{"compound": "Si2C", "space_group": "I-4m2", "method": "non-SCC DFTB (tight binding)", "volume per atom [A^3/atom]": 15}
{"compound": "V6NiP", "space_group": "P3", "method": "GGA-PBEsol", "volume per atom [A^3/atom]": 12}
{"compound": "monoclinic In3Bi3Te5Se", "space_group": "Cm", "method": "MACE-MPA-0 (machine-learned potential)", "volume per atom [A^3/atom]": 35}
{"compound": "monoclinic silver metaborate", "space_group": "C2/c", "method": "r²SCAN", "volume per atom [A^3/atom]": 12}
{"compound": "orthorhombic MnNi5", "space_group": "Cmmm", "method": "GGA-PBEsol", "volume per atom [A^3/atom]": 11}
{"compound": "tetragonal Sc5RuPd4", "space_group": "P4/mmm", "method": "GGA-PBEsol", "volume per atom [A^3/atom]": 17}
{"compound": "tetragonal CsRbK4O2Cl2", "space_group": "P4/m", "method": "GGA-PBEsol", "volume per atom [A^3/atom]": 28}
{"compound": "CdHg4Se4Te", "space_group": "I-4m2", "method": "PET-OMat-S (machine-learned potential)", "volume per atom [A^3/atom]": 32}
{"compound": "orthorhombic TaTe5", "space_group": "Cmcm", "method": "r²SCAN+D3(BJ)", "volume per atom [A^3/atom]": 31}
{"compound": "trigonal NiTeS", "space_group": "P3m1", "method": "DFT-LDA", "volume per atom [A^3/atom]": 18}
{"compound": "hexagonal Mg3Y2Cu", "space_group": "P6_3/mmc", "method": "GGA-PBEsol", "volume per atom [A^3/atom]": 23}
{"compound": "orthorhombic YInIr2O7", "space_group": "Imma", "method": "GGA-PBEsol", "volume per atom [A^3/atom]": 12}
{"compound": "tetragonal SrPdAuAsSb", "space_group": "P4/nmm", "method": "HSE", "volume per atom [A^3/atom]": 23}
{"compound": "VWMoGe6", "space_group": "Fmm2", "method": "GGA-PBEsol", "volume per atom [A^3/atom]": 15}
{"compound": "tetragonal Cu6ZnCdSn4O12", "space_group": "I4mm", "method": "r²SCAN+rVV10", "volume per atom [A^3/atom]": 14}
{"compound": "triclinic Sb2InS4Cl", "space_group": "P-1", "method": "PET-OMAD-S (machine-learned potential)", "volume per atom [A^3/atom]": 22, "experiment": "Sb2InS4Cl (C2/m): volume = 24.32 Å³/atom (293 K, diffraction)"}
{"compound": "triclinic AgGaClBr3", "space_group": "P1", "method": "r²SCAN", "volume per atom [A^3/atom]": 32}
{"compound": "NaCaNi4In4", "space_group": "P-1", "method": "r²SCAN+rVV10", "volume per atom [A^3/atom]": 20}
{"compound": "Sr2LaRh", "space_group": "R3m", "method": "PET-OMAD-S (machine-learned potential)", "volume per atom [A^3/atom]": 39}
{"compound": "TaMnCo2", "space_group": "Fm-3m", "method": "r²SCAN", "volume per atom [A^3/atom]": 13}
{"compound": "NaBeP", "space_group": "P4/nmm", "method": "GGA-PBEsol", "volume per atom [A^3/atom]": 16}
{"compound": "Sr5Zn2", "space_group": "C2/c", "method": "PET-OMat-S (machine-learned potential)", "volume per atom [A^3/atom]": 42}
{"compound": "monoclinic Pt3TiTeSe7", "space_group": "Cm", "method": "optB88-vdW", "volume per atom [A^3/atom]": 23}
{"compound": "Nb8NiPt3", "space_group": "I4mm", "method": "MACE-MPA-0 (machine-learned potential)", "volume per atom [A^3/atom]": 17}
{"compound": "Ta2CdBr6", "space_group": "C2/m", "method": "r²SCAN+D3(BJ)", "volume per atom [A^3/atom]": 26}
{"compound": "monoclinic In3GaAl4SbAs7", "space_group": "Pm", "method": "HSE", "volume per atom [A^3/atom]": 26}
{"compound": "tetragonal Ni4Cu3", "space_group": "I4/mmm", "method": "r²SCAN", "volume per atom [A^3/atom]": 11}
{"compound": "orthorhombic In2AlAsSb2", "space_group": "F222", "method": "r²SCAN", "volume per atom [A^3/atom]": 25}
{"compound": "orthorhombic AgTaSe2S", "space_group": "Cmc2_1", "method": "GGA-PBEsol", "volume per atom [A^3/atom]": 20}
{"compound": "tetragonal Be2SiCN4", "space_group": "I-4", "method": "GGA-PBEsol", "volume per atom [A^3/atom]": 7}
{"compound": "tetragonal BaSnSO2", "space_group": "P4/mmm", "method": "AM05", "volume per atom [A^3/atom]": 18}
{"compound": "orthorhombic InGaSb2", "space_group": "Pmn2_1", "method": "PET-MAD-S 1.6 (machine-learned potential)", "volume per atom [A^3/atom]": 32}